Simulation summary

LiGaGeSeS3 in P1 by hybrid DFT (HSE06) => theoretical smallest direct gap 3.716 eV
TaWSe₂Te₂ in P3m1, -0.5% equibiaxial strain in (0001) by v2-sregTM => density of states within about 0.2 eV of the Fermi level 0.494 states/eV per atom
ordered MoS₀.₅SeTe₀.₅ in Pm, +2% equibiaxial strain in (001) by SevenNet-l3i5+D3(BJ) (machine-learned potential) (remark: without LO-TO splitting) => top optical phonon 358 cm⁻¹
Ti₃Se₂S₄ in C2/m, pressurized to 4 GPa by rVV10 => volume 19.0 Å³ per atom
Ba₂RhTaO₆ in Fm3̄m by DFT (r2SCAN) => shear modulus (Hill average) 101.6 GPa, Young's modulus (Hill average) 256.0 GPa, elastic constant C11 346.7 GPa, elastic constant C12 93.62 GPa, elastic constant C44 87.65 GPa
SrCaNBr in R3̄m by hybrid DFT (HSE06) => theoretical band gap 3.26 eV
Nb4InGa in C2/m by WC => theoretical band gap 0.00 eV
Sr₂CuZnN in P4/mmm by MACE-MPA-0 (machine-learned potential) => energy of formation -0.28 eV per atom
PdGe2TeS4Se in P1 by rVV10 => energy of formation -0.25 eV per atom
LiAgZn₂ in Fm3̄m by hybrid DFT (HSE06) => energy of formation -0.17 eV per atom
Pd₃Cu₂Ge in Cmmm by DFT (r2SCAN) => elastic Debye temperature 318.9 K
NbRh2Al in P4/mmm by r²SCAN+rVV10+SOC => theoretical band gap 0.00 eV
rhombohedral Bi₂Se₃, -3% axial strain in the [0001] direction by DFT-LDA (remark: without LO-TO splitting) => top optical phonon 179 cm⁻¹ [measured: unstrained Bi2Se3 (rhombohedral tetradymite, R-3m): highest zone-centre phonon 178.2 cm⁻¹ (single crystal, 10 K, Raman scattering)]
LiAlI₄ in I4̄ by hybrid DFT (HSE06) => lattice constant a 6.756 Å, lattice constant c 11.43 Å, density 3.447 g/cm³, mean distance to the nearest neighbour 2.591 Å, shortest distance from I to its first shell of neighbours 2.550 Å, longest distance from I to its first shell of neighbours 2.796 Å
ordered TaAs₀.₅P₀.₅ in Imm2 by HISS => theoretical band gap 0.00 eV
TiGeSi2O8 in Immm, -1.6% biaxial strain in the (001) plane by r²SCAN+D3(BJ) => energy relative to the unstrained cell 12.17 meV/atom, mean in-plane stress, positive in tension -14.40 GPa
CsTl₂TaO₄ in Cm by DFT (r2SCAN) => volume 23.2 Å³ per atom
RbLiTlSb in R3m by r²SCAN-L => hole mass (harmonic mean over directions) 0.463 m_e
Sn4Si3C in P3m1, +0.75% biaxial strain in the (0001) plane by GAM => density of states within about 0.2 eV of the Fermi level 0.082 states/eV per atom, energy relative to the unstrained cell 1.019 meV/atom, mean in-plane stress, positive in tension 1.039 GPa
CuGa₃P₂Se₂ in P4̄m2 by DFT (PBEsol) => elastic constant C13 60.12 GPa, elastic constant C33 113.5 GPa, elastic constant C44 50.75 GPa, Poisson's ratio (Hill average) 0.282, longitudinal speed of sound in a polycrystal 5.153 km/s, transverse speed of sound in a polycrystal 2.838 km/s
Ca2AgAuCu2Si4 in C222 by hybrid DFT (HSE06) => theoretical band gap 0.00 eV
Ba₃SnTe₄ in Pm3̄m by DFT (PBEsol) => volume 39.7 Å³ per atom
HfPdGe in F4̄3m, fixed TiPdGe cell by GW (G0W0 from PBE) => theoretical band gap 1.03 eV
SrO in P6₃/mmc, starting from the P63/mmc structure by PET-OMAD-S (machine-learned potential) (remark: without LO-TO splitting) => top optical phonon 315 cm⁻¹ [measured: SrO (Fm-3m): highest zone-centre phonon 224.2 cm⁻¹ (TO mode)]